Computed values

compound, space group, functional, mean atomic volume [Å³/atom], measured
Ni2CuMg3, P-3m1, EAM (force field), 16.9, -
LT-ZrMo2O8, -, PET-OMAD-S (machine-learned potential), 18.0, volume 17.87 Å³/atom (diffraction)
HfGe2, "Fddd, #70", r2SCAN, 17.6, HfGe2 (Cmcm): volume 18.03 Å³/atom (diffraction)
Y6SnSiC2, "Fm-3m, #225", r2SCAN+SOC, 22.7, -